[MS0] hexacelsian (barium aluminum silicate) (P3̄): theoretical energy gap = 5.61 eV
[GFN1-xTB (tight binding)] columbium (Nb) (Im3̄m), -1.5% axial strain in the [001] direction: energy relative to the unstrained structure = 0.884 meV per atom, tension-positive uniaxial stress = -1.329 GPa
[HSE06] cesium tin gallium fluoride CsSnGaF₆ (P1): Hill-averaged shear modulus G_H = 9.38 GPa, VRH-averaged elastic modulus E = 23.79 GPa, ν (Hill average) = 0.269, v_L (polycrystal) = 2.666 km/s, aggregate shear-wave velocity V_S = 1.499 km/s, Debye temperature from elastic wave velocities = 185.3 K
[PET-MAD-S 1.6 (machine-learned potential)] CsNaSeF₆ (P312), biaxially strained by +1% in the (0001) plane: volume = 20.4 A^3/atom
[rigid-ion Morse (force field)] ordered Ge₀.₅Si₀.₅O₂ (Cmmm), at 8 gigapascals: volume = 8.6 A^3/atom
[PET-OMAD-S (machine-learned potential)] ordered AlP₀.₂₅As₀.₇₅ (R3m), biaxially strained by -1% in the (0001) plane: isotropic average of the lattice thermal conductivity tensor at 300 K = 42.29 W/mK, lattice thermal conductivity κ_⊥ (normal to c) at 300 K = 46.86 W/mK, average lattice thermal conductivity of the isotopically pure crystal at 300 K = 42.29 W/mK
[r2SCAN] strontium yttrium sulfide Sr₂YS₃ (P3̄m1): theoretical energy gap = 0.00 eV
[r2SCAN] B2 MnPd, biaxially strained by -1% in the (110) plane (remark: not the ground state): ρ = 8.966 g/cm3, mean nearest-neighbour distance = 2.667 Å, minimum first-shell coordination distance d_min of Pd = 2.667 Å, distance from palladium to the furthest atom in its first coordination sphere = 2.709 Å, strain component in the direction normal to (110) = 1.306 %
[r2SCAN] Ru5Ni (P-6m2), on the lattice of Ru5Pt: electrical resistivity at 300 K = 14.0 micro-ohm cm
[r2SCAN] intermetallic CuInSn (P4₂/mmc): electrical resistivity at 300 K = 8.2 micro-ohm cm
[PET-MAD-S 1.6 (machine-learned potential)] Pb₂MgSSe₂ (Imm2): lowest q = 0 optical phonon frequency ν_opt (minus sign if imaginary) = 26.78 cm-1
[PBEsol] magnesium lanthanum germanide MgLaGe₂ (P4/mmm): lowest q = 0 optical phonon frequency ν_opt (minus sign if imaginary) = 62.42 cm-1
[HSE06] Nb2Al (I4/mmm), on the lattice of Nb2In (remark: without LO-TO splitting): highest optical phonon frequency at Γ = 237 cm-1
[PET-OMAD-S (machine-learned potential)] intermetallic CaMg₂Bi₂ (P3̄m1), biaxially strained by +1.5% in the (0001) plane: volume = 30.1 A^3/atom [measured: unstrained CaMg2Bi2 (P-3m1): volume = 29.57 Å³/atom (173 K, diffraction)]
[HSE06] hafnium tantalum nitride HfTa₂N (P4/nmm): density of electronic states g(E) within roughly 0.2 eV on either side of the Fermi level = 0.448 states/eV per atom
[GW (G0W0@PBEsol)] intermetallic LiTiRhPb (F4̄3m): theoretical smallest valence-to-conduction band gap at the same k-point = 1.712 eV
[PET-OMat-S (machine-learned potential)] TiPtSi (P-62m) (remark: without LO-TO splitting): highest optical phonon frequency at Γ = 398 cm-1
[PBEsol] Rb4AuI3 (Cmmm), at 2 GPa (remark: without LO-TO splitting): highest optical phonon frequency at Γ = 113 cm-1
[rVV10] Ga₂Se₂Te (R3̄m): formation energy per atom = -0.30 eV/atom
[PBEsol] intermetallic Ta₄CuNiAl₄ (Amm2): density of electronic states g(E) within roughly 0.2 eV on either side of the Fermi level = 0.573 states/eV per atom, Hill-averaged shear modulus G_H = 77.21 GPa, VRH-averaged elastic modulus E = 201.4 GPa, ν (Hill average) = 0.304, v_L (polycrystal) = 5.110 km/s, aggregate shear-wave velocity V_S = 2.709 km/s
[PBEsol] Ti2VSi6 (C222): volume = 13.3 A^3/atom
[PBEsol] intermetallic MgSn₅ (P6̄2m): volume = 25.3 A^3/atom
[PBEsol] ordered Hg₀.₈Cd₀.₂Se₀.₄Te₀.₆ (Imm2), biaxially strained by -0.5% in the (010) plane: volume = 31.9 A^3/atom
[r2SCAN] indium bismuth tantalum oxide In₃BiTa₄O₁₆ (P1): average nearest-neighbor distance around In (CN = 7) = 2.332 Å
[PBEsol] intermetallic TiRuNi₂ (P4/mmm): elastic stiffness c13 = 185.6 GPa, elastic stiffness c33 = 328.4 GPa, elastic stiffness c44 = 157.8 GPa, ħω_p (directional average) = 4.554 eV, Drude plasma frequency for light polarized in the basal plane = 4.255 eV, c-axis Drude plasma frequency = 5.099 eV
[PBEsol] KAlSbH (R3m): Debye temperature from elastic wave velocities = 256.6 K
[WC] B2 ruthenium monoaluminide, -4.5% axial strain in the [111] direction: density of electronic states g(E) within roughly 0.2 eV on either side of the Fermi level = 0.752 states/eV per atom, Fermi-surface average of v_F = 5.751 10⁵ m/s, ħω_p (directional average) = 7.965 eV, Drude plasma frequency for light polarized in the basal plane = 7.902 eV, c-axis Drude plasma frequency = 8.090 eV, orientationally averaged ρλ figure of merit = 5.541 10⁻¹⁶ Ω m²
[PBEsol] full-Heusler MnCo₂Al, biaxially strained by -1.2% in the (111) plane: volume = 10.9 A^3/atom
[HSE06] ordered Ta₀.₅Nb₀.₅WC (Pm): theoretical energy gap = 0.00 eV
[PBEsol] intermetallic ZrZnIn₂ (P4/mmm): elastic stiffness c13 = 63.53 GPa, elastic stiffness c33 = 168.2 GPa, elastic stiffness c44 = 59.24 GPa, ν (Hill average) = 0.256, v_L (polycrystal) = 4.561 km/s, aggregate shear-wave velocity V_S = 2.612 km/s
[GW (G0W0@r2SCAN)] cubic barium metatitanate: theoretical energy gap = 3.20 eV [measured: band gap = 3.41 eV (thermal gap from high-temperature equilibrium conductivity (above 600 C), conductivity minimum vs PO2)]
[MACE-MPA-0 (machine-learned potential)] intermetallic BaCuSn₂ (R3̄m): bulk modulus B_0 = 36 GPa